Compound; Symmetry; System; Theory; Remark; Result; experiment
Fe₂Ni₃; -; (001)-oriented film, approx. thickness: 13 Å, orientation: {110} (parent cubic basis); PBE; -; net magnetic moment μ 1.49 μB per atom; -
Mn2CuSn; Ama2; -; rev-vdW-DF2; -; "density of states within about 0.2 eV of the Fermi energy 0.779 states/eV per atom; spin polarization ratio near the Fermi energy -1.99 %; largest single-site spin moment (m_max) 2.516 Bohr magnetons"; -
GaSc5N6; P-6m2; -; r2SCAN; -; "theoretical largest Eg near the Fermi energy 1.381 eV; theoretical E_gap (HOMO-LUMO) 1.381 eV"; -
K2PtCl6-type Rb₂WCl₆; -; -; PBEsol+SOC; -; theoretical bandgap 0.00 eV; -
trigonal palladium thiophosphate; #164; -; PBE0; -; "theoretical largest Eg near the Fermi energy 3.311 eV; theoretical E_gap (HOMO-LUMO) 3.311 eV"; band gap = 2.0 eV (trigonal layered kagome, single crystal, optical transmittance)
nickel; -; (111)-oriented film, around 10 angstroms thick, outermost nickel swapped out for iron; PBEsol; -; E_vac − EF 5.33 eV; -
Mn3O4; I41/amd; neutral Mn vacancy (site 2 of 2), 28-atom cell, O-rich; PBEsol; -; formation energy E_f -1.72 eV; -
TaNbAs2O10; P4mm; -; r2SCAN; doubtful: it includes the strain energy of another functional's geometry; energy of mixing ΔE_mix (reference states: NbAsO₅ and TaAsO₅, both in space group P4/nmm) 0.488 meV atom⁻¹; -
CsFe2SiAs; I4mm; (100) surface, 5.5 Å film; PBEsol; -; surface energy γ 0.86 J/m^2; -
AlB2-type HfB2; P6/mmm; neutral H interstitial, under +1.6% of biaxial strain in the (0001) plane, 24-atom cell; PBEsol; -; density of states within about 0.4 eV of the Fermi energy 0.130 states/eV per atom; -
zinc blende mercury telluride; -; -; PET-MAD-S 1.6 (machine-learned potential); -; bulk modulus B 37 GPa; bulk modulus = 43 GPa (zincblende)
Cd4ZnS2Te3; Cm; neutral Cd vacancy (next to 1 S and 3 Te), 30-atom cell, from the pure elements; MACE-MPA-0 (machine-learned potential); -; formation energy E_f 1.83 eV; -